With hybrid DFT (HSE06), we obtain for Ag₂S₃ (space group Fdd2) a calculated largest Eg near the Fermi energy of 1.964 eV and a calculated ε(lowest unoccupied) − ε(highest occupied) of 1.964 eV.

Calculations on the point defect Re(Zn) (site 1 of 3) in 6H-ZnS (space group P6₃mc) (1/18 substitution) with revPBE0 yield a calculated largest Eg near the Fermi energy of 1.187 eV, a calculated ε(lowest unoccupied) − ε(highest occupied) of 0.000 eV, a total spin magnetic moment of the cell of 1 Bohr magnetons and a largest atomic spin magnetic moment of 0.612 Bohr magnetons. Measurements on undoped ZnS (6H, P63mc) find a band gap of 3.84 eV.

With DFT-PBEsol, we obtain for the point defect Se(S) in BaAgSF (space group P4/nmm) (1/8 substitution) a calculated largest Eg near the Fermi energy of 1.427 eV and a calculated ε(lowest unoccupied) − ε(highest occupied) of 1.427 eV.

Calculations on Al₂NP (space group P3m1) with hybrid DFT (HSE06) yield a calculated largest Eg near the Fermi energy of 0.626 eV and a calculated ε(lowest unoccupied) − ε(highest occupied) of 0.626 eV.

Calculations on the point defect Sn(Sc) in ScIn₃S₆ (space group P2₁/m) (1/4 substitution) with r2SCAN+rVV10 yield a calculated largest Eg near the Fermi energy of 1.079 eV and a calculated ε(lowest unoccupied) − ε(highest occupied) of 0.000 eV.

With hybrid DFT (HSE06), we obtain for Mg substituting for Li (site 1 of 2) in NaLi2InF6 (space group R3) (1 in 8) a calculated largest Eg near the Fermi energy of 6.887 eV and a calculated ε(lowest unoccupied) − ε(highest occupied) of 0.000 eV.

Calculations on Ag₅PO₄Te (space group P4/nmm) with hybrid DFT (HSE06) yield a calculated largest Eg near the Fermi energy of 1.406 eV and a calculated ε(lowest unoccupied) − ε(highest occupied) of 1.406 eV.

Calculations on the point defect Ca(Mg) in post-perovskite MgSiO₃ (1/12 substitution) with HISS yield a calculated largest Eg near the Fermi energy of 8.295 eV and a calculated ε(lowest unoccupied) − ε(highest occupied) of 8.295 eV. When undoped MgSiO3 (enstatite, Pbca) is measured, the band gap is 8.8 eV (300 K, normal-incidence specular reflectance).

With r2SCAN+D3(BJ), we obtain for the point defect In(Zn) in Cd₃ZnSe₄ (space group P4̄3m) (1/4 substitution) a calculated largest Eg near the Fermi energy of 0.984 eV and a calculated ε(lowest unoccupied) − ε(highest occupied) of 0.000 eV.

With r2SCAN+D3(BJ), we obtain for the point defect Zn(Al) (site 2 of 4) in InGaAl₄As₆ (space group Pm) (1/16 substitution) a calculated largest Eg near the Fermi energy of 1.502 eV and a calculated ε(lowest unoccupied) − ε(highest occupied) of 0.000 eV.

Calculations on KLiPdCl₆ (space group P312) with hybrid DFT (HSE06) yield a calculated largest Eg near the Fermi energy of 2.769 eV and a calculated ε(lowest unoccupied) − ε(highest occupied) of 2.769 eV.

With hybrid DFT (HSE06), we obtain for the point defect Ta(Th) in ThPbI₅Br (space group Cc) (1/4 substitution) a calculated largest Eg near the Fermi energy of 1.277 eV, a calculated ε(lowest unoccupied) − ε(highest occupied) of 1.277 eV, a total spin magnetic moment of the cell of 1 Bohr magnetons and a largest atomic spin magnetic moment of 0.570 Bohr magnetons.

With HLE17, we obtain for the point defect Pb(Sn) (site 2 of 2) in Sn₂GeSiO₈ (space group Imm2) (1/8 substitution) a calculated largest Eg near the Fermi energy of 1.851 eV and a calculated ε(lowest unoccupied) − ε(highest occupied) of 1.851 eV.

Calculations on CoI₂O₆ (space group P2₁) with r2SCAN+rVV10 yield a calculated largest Eg near the Fermi energy of 1.598 eV and a calculated ε(lowest unoccupied) − ε(highest occupied) of 1.598 eV. When it is measured, the band gap is 3.7 eV (powder, optical absorption edge).

With HISS, we obtain for EuHBr (space group P4/nmm) a calculated largest Eg near the Fermi energy of 2.843 eV, a calculated ε(lowest unoccupied) − ε(highest occupied) of 2.843 eV and a largest atomic spin magnetic moment of 6.829 Bohr magnetons.

Calculations on Ag3VTe4 (space group P-43m) with r2SCAN+SOC yield a calculated largest Eg near the Fermi energy of 0.543 eV and a calculated ε(lowest unoccupied) − ε(highest occupied) of 0.543 eV.

With hybrid DFT (HSE06), we obtain for the point defect V(Pd)⁰ in Cs₂PdTe₂ (space group Pbam) (30-atom supercell) a calculated largest Eg near the Fermi energy of 0.689 eV and a calculated ε(lowest unoccupied) − ε(highest occupied) of 0.076 eV.

With hybrid DFT (HSE06), we obtain for Hg₃Zn₁₂S₃As₂Se₁₀ (space group Cm) (near configuration) (remark: doubtful: the run may have ended in a false, metastable or unconverged electronic or spin state) a calculated largest Eg near the Fermi energy of 0.653 eV.

With B3PW91, we obtain for P substituting for O (3-fold site) in MgNi4O8 (space group R-3m) (1 in 16) (remark: not the ground state) a calculated largest Eg near the Fermi energy of 1.072 eV, a calculated ε(lowest unoccupied) − ε(highest occupied) of 1.072 eV, a total spin magnetic moment of the cell of 4.993 Bohr magnetons and a largest atomic spin magnetic moment of 1.696 Bohr magnetons.

With DD-r2SCANH, we obtain for the point defect V(O)⁰ (site 2 of 2) in Tl₂CO₃ (space group C2/m) (36-atom supercell) a calculated largest Eg near the Fermi energy of 3.001 eV and a calculated ε(lowest unoccupied) − ε(highest occupied) of 3.001 eV.

Calculations on Ag₂ZnCl₄ (space group I4̄) with HISS yield a calculated largest Eg near the Fermi energy of 4.546 eV and a calculated ε(lowest unoccupied) − ε(highest occupied) of 4.546 eV.

Calculations on Te substituting for Se (next to 3 Cd and 1 Mg) in MgCd6ZnSe8 (space group P-42m) (1 in 16) with DD-r2SCANH yield a calculated largest Eg near the Fermi energy of 2.183 eV and a calculated ε(lowest unoccupied) − ε(highest occupied) of 2.183 eV.

With r2SCAN0, we obtain for a neutral O interstitial in Rb2KNbO4 (space group I-42m) (32-atom cell) a calculated largest Eg near the Fermi energy of 5.786 eV and a calculated ε(lowest unoccupied) − ε(highest occupied) of 5.786 eV.

With hybrid DFT (HSE06), we obtain for Re substituting for In in chalcopyrite CuInSe2 (space group I-42d) (1 in 8) a calculated largest Eg near the Fermi energy of 0.594 eV and a calculated ε(lowest unoccupied) − ε(highest occupied) of 0.594 eV. In experiments on undoped CuInSe2 (chalcopyrite, I-42d), the band gap is 1.02 eV (300 K).